Computed values

formula	space group	system	functional	remark	formation energy from the elements [eV per atom]	expt.
fluorite-type SiO2	-	-	SevenNet-0 (machine-learned potential)	-	-1.6	SiO2 (alpha quartz, P3121): formation enthalpy -910.94 kJ/mol, or -3.1471 eV/atom
Ta2NbSi6	C222	-	GGA-PBEsol	-	-0.6	-
TaNbO5	I4mm	-	r²SCAN	doubtful: it includes the strain energy of another functional's geometry	-2.8	-
chi-WCo3	-	-	PW91	doubtful: it includes the strain energy of another functional's geometry	-0.1	-
Co6MnO8	Fm-3m	-	GGA-PBE	not the ground state	-0.8	-
InGaAl2O6	P-3m1	-	DFT-LDA	-	-2.7	-
GaAlSb2	P3m1	-	GGA-PBE	-	-0.2	-
TaC	P3m1	-	GGA-PBE	doubtful: it includes the strain energy of another functional's geometry	-0.1	TaC (Fm-3m): formation enthalpy -35 kcal/mol (298 K)
ScGa2Al3N6	P3m1	-	PET-OMat-S (machine-learned potential)	-	-1.1	-
YTaO4	P21	-	GGA-PBEsol	-	-3.3	YTaO4 (M' monoclinic, P2/c): formation enthalpy -2067 kJ/mol, or -3.571 eV/atom (powder, 298 K, oxide melt solution calorimetry with literature oxide enthalpies)
IrNi3GeSi3	Pm	-	BLYP	-	-0.3	-
Al4C2Si	R3m	-	GGA-PBE	-	0.2	-
Sb3B5N8	P3m1	-	PBE+D3(BJ)	-	0.2	-
ZrPtSe4	P2/m	-	PBE+D3(BJ)	-	-0.8	-
Sc4Se3Te3	-	two-dimensional (2D) nanosheet	r²SCAN	-	-1.6	-
InGaNSb	Pm	-	SCAN	doubtful: it includes the strain energy of another functional's geometry	0.0	-